Calculated properties

Formula	Space group	System	Method	Remark	Cell volume per atom [Å^3/atom]	lab value
CsAg2P	I41/amd	-	PBEsol	-	35.6	-
Bi2ScSeS3Cl	Cm, #8	+0.75% isotropic strain within the (001) plane	r2SCAN	-	25.2	-
NiRu intermetallic	Pm-3m, #221	-	PBEsol	-	11.9	-
BaPdBi2 intermetallic	Cmcm, #63	-	PBEsol	-	30.1	-
Sr4SSe3	Cmmm, #65	-	r2SCAN+rVV10	-	29.7	-
Fe2NiB2	P4/mbm	-	LDA	doubtful	8.0	-
CuPbS3	P21/m	-	rev-vdW-DF2	doubtful: the cell's symmetry or starting geometry may have kept it from a lower structure	24.5	-
Ti5Pt intermetallic	Cmmm, #65	uniaxial strain ε = +2% along [010]	PET-MAD-S 1.6 (machine-learned potential)	-	16.7	-
Mg2Cu	P-3m1	-	LDA	-	17.3	Mg2Cu (Fddd): volume = 18.22 Å³/atom (diffraction)
copper silicide Cu4Si	I4/m, #87	uniaxial strain ε = -0.5% along [110]	HSE12	-	12.0	-
cesium nickel bromide Cs2NiBr5	P4/mmm, #123	-	HSE06	-	38.5	-
β-WO3	Pbcn, #60	-2% isotropic strain within the (001) plane	SevenNet-0 (machine-learned potential)	-	14.0	unstrained WO3 (P21/c): volume = 13.22 Å³/atom (diffraction)